| Crystal | Symmetry | experiment | Theory | Remark | Energy of formation [eV/atom] |
|---|---|---|---|---|---|
| alabandite (MnS) | - | formation enthalpy -213.8 kJ/mol (alabandite, 298.15 K) | revPBE+D3 | D3 may have made this false | -0.92 |
| NH6AsO4 | I-42d | formation enthalpy -1064.1 kJ/mol (single crystal, 298.15 K) | r²SCAN+D4 | - | -0.95 |
| FeB-type LaSi | - | formation enthalpy -0.65 eV/atom (298 K) | MS2 | - | -0.70 |
| 8H hexagonal perovskite Ta₃Ba₄LiO₁₂ | - | - | LDA | - | -3.33 |
| tetragonal CeC2 | I4/mmm | formation enthalpy -97.1 kJ/mol (tetragonal, 298 K) | BEEF-vdW | - | -0.22 |
| antifluorite Li₂O | - | formation enthalpy -599 kJ/mol, or -2.07 eV/atom (298 K) | vdW-DF3-opt2 | - | -2.00 |
| chalcopyrite SnCdP₂ | - | formation enthalpy -89.8 kJ/mol | PBE0 | - | -0.17 |
| Ru₂USi₂ | I4/mmm, No. 139 | - | PBE+D3 | - | -0.67 |
| CdK₃B₅O₁₀ | P2₁/c, No. 14 | - | revPBE | it relaxed far from the starting structure | -2.14 |
| SnGeS3 | P21/c | - | BLYP | it relaxed far from the starting structure | -0.40 |
| SnMnPd₂ | Fm3̄m, No. 225 | - | r2SCAN | - | -0.52 |
| EuTiO3 | Pm-3m | - | r²SCAN+rVV10 | - | -3.53 |
| Na3VB6O13 | P212121 | - | PBE0 | it relaxed far from the starting structure | -2.47 |
| NaI | Fm3̄m, No. 225 | formation enthalpy -288 kJ/mol (298 K) | r2SCAN | - | -1.49 |
| Ga2Sn2S5 | Pna21 | - | HSE06, corrected for spin-orbit coupling | - | -0.65 |
| Ti₂Na₂As₂O | I4/mmm, No. 139 | - | revPBE | - | -1.18 |
| InSb-I | - | formation enthalpy -30.5 kJ/mol (zincblende, 300 K) | RPBE | - | -0.16 |
| pyrite-type RhSe₂ | Pa3̄, No. 205 | - | r²SCAN-L | - | -0.42 |
| Sn₄Ni₃ | C2/m, No. 12 | formation enthalpy -0.249 eV per atom | HSEsol | - | -0.32 |
| L12 Rh₃Ta | Pm3̄m, No. 221 | - | PBE0 | - | -0.85 |
| C15 Co₂Nb | Fd3̄m, No. 227 | formation enthalpy -13.7 kcal/mol (298 K) | r2SCAN | - | -0.07 |
| YbNaP₂S₆ | P1̄, No. 2 | - | revPBE | - | -0.75 |
| Heusler MnRu₂Ge | - | - | rVV10 | - | -0.19 |
| CrF₃ | R3̄c, No. 167 | formation enthalpy -2.876 eV/atom (298 K) | PBE+U | - | -3.07 |
| thenardite-type Cd₂SiO₄ | - | - | revPBE+D3 | - | -1.80 |
| KTP-type RbTiO₅As | - | - | r²SCAN+D4 | - | -2.38 |
| alpha-Mg₂SiO₄ | - | formation enthalpy -2175.7 kJ/mol (olivine, 298.15 K) | vdW-DF-cx | - | -2.94 |
| ordoñezite (ZnSb₂O₆) | - | - | PBE | - | -1.35 |
| triclinic WCuO₄ | - | formation enthalpy -1105 kJ/mol (298 K) | HSEsol | - | -1.71 |
| 1T-ZrSe2 | P-3m1 | - | revPBE | it relaxed far from the starting structure | -1.34 |
| spinel Cr₂HgS₄ | - | - | BEEF-vdW | - | -0.58 |
| K3Cr2P3S12 | P21/c | - | PBE | it relaxed far from the starting structure | -0.74 |